DFT results

* As2GaIn3N2 (010) (Cm), 5.7 Å film: HISS computed smallest direct gap 1.692 eV
* HfSSe3Zr (Cm), two-dimensional (2D) nanosheet, 2 layers: HSE06@PBE computed smallest direct gap 1.430 eV
* ordered PtS0.5Se1.5 (Pm), two-dimensional (2D) nanosheet, 1 layer: HSE06+D3 computed smallest direct gap 2.092 eV
* AgCs2I6La, (10-10) thin film, about 7 Å thick: HSE06 computed smallest direct gap 3.629 eV
* Cl4Cs2Mg (001) (I4/mmm), 8.4 Å film: LDA computed smallest direct gap 5.449 eV
* Cs2AgCuBr6 (I4/mmm), (100) surface, 3.7 Å film: PBEsol computed smallest direct gap 0.262 eV
* YAgSnTe3 (P21/m), (010) surface, 8.5 Å film: HSE06 computed smallest direct gap 1.346 eV
* InSbSn2Te5 (P2_1), two-dimensional (2D) nanosheet, 2 layers: rVV10 computed smallest direct gap 0.734 eV
* Al2Ga3InN6 (100) (C2), 4.8 Å film: r2SCAN+D3(BJ) computed smallest direct gap 1.639 eV
* pyrite-type FeTe2 (001) (Pa-3), 12.4 Å film: r2SCAN+rVV10 computed smallest direct gap 0.442 eV
* Ga2AlAs3 (Cc), (010) surface, 6.9 Å film: HSE06 computed smallest direct gap 2.000 eV
* IrPS3Se (C2/m), two-dimensional (2D) nanosheet, 2 layers: HSE06+D3 computed smallest direct gap 2.686 eV
* CdHg4SSe4 (100) (I-4m2), 8.6 Å film: HSE06 computed smallest direct gap 1.462 eV
* Cu2Se3Si (100) (Imm2), 11.7 Å film: HISS computed smallest direct gap 1.253 eV
* Al3As2P (100) (I-4m2), 4.0 Å film: HSE06 computed smallest direct gap 2.912 eV
* Tl5Cl3Br2 (C2/m), (010) surface, 8.8 Å film: HSE06 computed smallest direct gap 3.769 eV
* ordered Sn0.5Ge1.5C (11-20) (P3m1), 3.6 Å film: PBEsol computed smallest direct gap 0.365 eV
* AuCs2CuI6 (100) (I4/mmm), 16.1 Å film: r²SCAN computed smallest direct gap 0.837 eV
* Ca2S4Si (001) (Fddd), 11.2 Å film: HSE03 computed smallest direct gap 3.568 eV
* CsHNaP (11-20) (P3m1), 15.2 Å film: r²SCAN computed smallest direct gap 1.312 eV
* wolframite-type MgMoO4 (P2/c), (110) surface, 3.6 Å film: PBEsol computed smallest direct gap 3.602 eV; vs measured: MgMoO4 (C2/m): optical gap = 4.97 eV (the energy at which the edge's Urbach tails converge, from 100 to 500 K, by optical absorption, on a single crystal)
* AuO6Sc3 (100) (P-1), 12.7 Å film: HSE06 computed smallest direct gap 3.775 eV
* AlB2Ga2P5 (010) (Cm), 3.5 Å film: r²SCAN computed smallest direct gap 2.025 eV
* CaSb (10-10) (P6_3/mmc), 8.2 Å film: HISS computed smallest direct gap 1.202 eV
* HgP2 (001) (P4_32_12), 9.8 Å film: r²SCAN computed smallest direct gap 1.550 eV
* BaGaGeH (11-20) (P3m1), 10.8 Å film: MGGAC computed smallest direct gap 1.213 eV
* vacancy-ordered double perovskite Cs2SnBr6 (Fm-3m): PBE0@PBE computed smallest direct gap 3.233 eV
* KScSe2 (R3m): HSE06 computed smallest direct gap 3.067 eV
* CaAg2ZnF8 (C2/m), (010) surface, 6.9 Å film: HSE06 computed smallest direct gap 0.299 eV
* AsBa4Br5 (Immm): r²SCAN computed smallest direct gap 1.902 eV
* Ga2Te5 (101) (I4/m), 5.1 Å film: HSE06 computed smallest direct gap 1.722 eV; vs measured: Ga2Te5 (I4/m): smallest direct gap = 1.36 eV (film, optical absorption corrected for scattering)
* GaAl2N3 (P31m): sX-LDA computed smallest direct gap 4.360 eV; vs measured: GaAl2N3 (alloy, P63mc): band gap = 4.87 eV (film, optical transmittance and reflectance)